| Crystal | Space group | Case | observed | Theory | Remark | Result |
|---|---|---|---|---|---|---|
| Sb2Te2O7 | C2/m, #12 | - | - | BEEF-vdW | - | effective mass of electrons 1.15 m₀ |
| Hf2AsTe2 | C2/m, #12 | - | - | HISS | - | mean density of states in a window of roughly ±0.4 eV centred on EF 0.240 states/eV per atom |
| Ge3N2O3 | Cmcm, #63 | - | - | MACE-MPA-0 (machine-learned potential) | without LO-TO splitting | highest Γ-point phonon frequency 741 cm^-1 |
| Sr2Zn2In2Cd3Ga | C2 | - | - | DFT-r2SCAN | - | volume per atom 24.4 A^3/atom |
| NbZr3C4 | Pmmm, #47 | at the lattice parameters of NbTi3C4 | - | SCAN | - | mean density of states in a window of roughly ±0.2 eV centred on EF 0.200 states/eV per atom |
| MgCd2Zn2S5 | Imm2, #44 | -1% (001) biaxial strain | - | DFT-HSE06 | - | lowest zone-center optical phonon frequency (negative if imaginary) 45.69 cm^-1 |
| CoSi | Pnma, #62 | -2.4% (001) biaxial strain | - | optB88-vdW | - | mean density of states in a window of roughly ±0.2 eV centred on EF 0.507 states/eV per atom; elastic strain energy 13.58 meV atom⁻¹; avg. in-plane stress (+ = tension) -8.204 GPa |
| Sb3GaSe2S2Te2 | Cm, #8 | - | - | PET-OMat-S+D3(BJ) (machine-learned potential) | - | lowest zone-center optical phonon frequency (negative if imaginary) 35.38 cm^-1 |
| Pt6CdAg3 | Pm, #6 | +1.5% (010) biaxial strain | - | DFT-r2SCAN | - | maximum first-shell bond length around cadmium 2.923 Å; strain perpendicular to the (010) plane -1.195 % |
| MgSc2C | R-3m, #166 | - | - | DFT-r2SCAN | - | volume per atom 19.3 A^3/atom |
| Cs2BiOF5 | I4mm, #107 | - | - | SevenNet-0 (machine-learned potential) | - | volume per atom 24.3 A^3/atom |
| Mg2LuAg | F-43m, #216 | - | - | HSEsol | - | computed E_gap 0.00 eV |
| HfZr2Cu | P4/mmm, #123 | +1.6% (001) biaxial strain | - | DFT-PBEsol | - | lowest zone-center optical phonon frequency (negative if imaginary) 94.91 cm^-1 |
| NiAs-type TiS | - | - | volume 15.18 Å³/atom (diffraction) | DFT-PBEsol | - | volume per atom 14.3 A^3/atom |
| AuAgCu2 | P4/mmm, #123 | - | - | DFT-r2SCAN | - | volume per atom 14.4 A^3/atom |
| AlSiTe | R-3m, #166 | strained +3% in shear between [1-100] and [0001] | - | rev-vdW-DF2 | - | lowest zone-center optical phonon frequency (negative if imaginary) 42.49 cm^-1; directionally averaged lattice thermal conductivity κL at 300 K 17.50 W m⁻¹ K⁻¹; lattice thermal conductivity κ⊥ (normal to c) at 300 K 24.93 W m⁻¹ K⁻¹; c-axis phonon thermal conductivity κph at T = 300 K 2.646 W m⁻¹ K⁻¹; isotopically pure lattice thermal conductivity κ_pure at 300 K, averaged over x, y and z 19.41 W m⁻¹ K⁻¹ |
| MnO | F-43m, #216 | - | MnO (Fm-3m): band gap 3.7 eV | HISS | doubtful | computed E_gap 1.19 eV |
| Cd4SnSe5 | I4/mmm, #139 | - | - | DFT-PBEsol | - | mean density of states in a window of roughly ±0.2 eV centred on EF 0.192 states/eV per atom |
| K2VI3F | Immm | - | - | r2SCAN+D3(BJ)-ATM | - | max. atomic spin moment ms 2.398 μB |
| Hf2TiSSe5 | Cm | at 6 GPa | - | SCAN+rVV10 | - | mean density of states in a window of roughly ±0.2 eV centred on EF 0.109 states/eV per atom |
| InGa3P3Sb | R3m, #160 | - | - | DFT-PBEsol | - | lowest zone-center optical phonon frequency (negative if imaginary) 26.72 cm^-1 |
| Sn3Pb5 | P-43m | - | - | DFT-PBEsol | - | mean density of states in a window of roughly ±0.2 eV centred on EF 0.195 states/eV per atom |
| V5RhAl2 | P-4m2, #115 | - | - | r2SCAN+SOC | - | mean density of states in a window of roughly ±0.2 eV centred on EF 0.629 states/eV per atom |
| B2Al4P5As | P3m1, #156 | +1.5% (0001) biaxial strain | - | DFT-HSE06 | - | volume per atom 18.3 A^3/atom |